Computed values

crystal & space group & case & experiment & theory & remark & highest-frequency Γ mode without LO–TO splitting [cm-1] \\
\hline
wurtzite AlP & P63mc & +2% uniaxial strain along [1-100] & - & GFN1-xTB (tight binding) & without LO-TO splitting & 367 \\
hexagonal close-packed magnesium & - & under biaxial strain of -2.4% in the (11-20) plane & unstrained Mg (hcp, P63/mmc): highest zone-centre phonon 7.23 THz (290 K, Γ3+ mode, from force-constant fit to measured phonon data) & PET-OMAD-S (machine-learned potential) & without LO-TO splitting & 274 \\
Al3As2Sb & Imm2 & +2% axial strain in the [010] direction & - & PBEsol & without LO-TO splitting & 344 \\
HfO4V & I4_1md & - & - & SevenNet-0 (machine-learned potential) & without LO-TO splitting & 736 \\
zinc-blende gallium nitride & - & +2.25% uniaxial deformation along [001], cell otherwise fixed & unstrained GaN (F-43m): highest zone-centre phonon 552 cm⁻¹ & PBE & without LO-TO splitting & 498 \\
TlGaPAs & Pmm2 & +2% uniaxial strain along [001], other dimensions held & - & LDA & without LO-TO splitting & 320 \\
sodium orthovanadate & I-42m & - & - & PBEsol & without LO-TO splitting & 822 \\
AlAsInSb & R3m & under biaxial strain of -3.6% in the (0001) plane & - & PET-OMAD-S (machine-learned potential) & without LO-TO splitting & 351 \\
D019 yttrium trialuminide & - & - & - & PBEsol & without LO-TO splitting & 331 \\
CGeK4S6 & Cm & in the Ag4GeCS6 lattice & - & PBE & without LO-TO splitting & 910 \\
ordered Cd0.5Hg0.5Te & P3m1 & - & - & Stillinger-Weber (force field) & without LO-TO splitting & 198 \\
AsIn3P2 & Imm2 & - & - & GFN1-xTB (tight binding) & without LO-TO splitting & 340 \\
O6PbSnSr2 & P4/mmm & - & - & SevenNet-0 (machine-learned potential) & without LO-TO splitting & 684 \\
B2NP & P-6m2 & - & - & rev-vdW-DF2 & without LO-TO splitting & 1332 \\
Cd2HfO6Sn & C2/m & - & - & SevenNet-0+D3(BJ) (machine-learned potential) & without LO-TO splitting & 733 \\
NbS4Ti & P2_1/c & - & - & PET-OMat-S (machine-learned potential) & without LO-TO splitting & 402 \\
cobalt aluminate & Fd-3m & +3.6% biaxial strain in (001), no Poisson relaxation & unstrained CoAl2O4 (Fd-3m): highest zone-centre phonon 751 cm⁻¹ (powder, Raman) & PET-OMat-S (machine-learned potential) & without LO-TO splitting & 683 \\
Ag2AsBiK4 & Amm2 & +3% biaxial strain in (001), no Poisson relaxation & - & PBEsol & without LO-TO splitting & 208 \\
As & - & sheet & - & r2SCAN & without LO-TO splitting & 317 \\
Pb2Si3Ge5 & I-4m2 & - & - & PET-MAD-S 1.6 (machine-learned potential) & without LO-TO splitting & 375 \\
tungsten dioxide & P2_1/c & in the TiO2 lattice & - & SevenNet-0 (machine-learned potential) & doubtful: this method may have relaxed the cell to another structure than the given one; without LO-TO splitting & 591 \\
AlNbO4 & Cmmm & - & - & LDA & without LO-TO splitting & 838 \\
Ni2VSi & Pmm2 & - & - & PET-OMat-S (machine-learned potential) & without LO-TO splitting & 333 \\
Co8Mo3Ti & P-4m2 & - & - & PET-OMat-S (machine-learned potential) & without LO-TO splitting & 386 \\